How well do first-principles methods describe YBO2Se (Cmc21)?

Band gap: calculated: B1WC 3.37 eV; WC 2.30 eV; LDA 2.22 eV; GW (G₀W₀@r2SCAN) 4.22 eV; SCAN 2.80 eV; r2SCAN+rVV10 2.71 eV; r²SCAN 2.77 eV; SG4 2.31 eV; vdW-DF 2.48 eV; GGA-PBE 2.39 eV; HSE 3.28 eV; AM05 2.34 eV; DSH 4.30 eV; GGA-PBEsol 2.29 eV | measured: 3.45 eV (optical)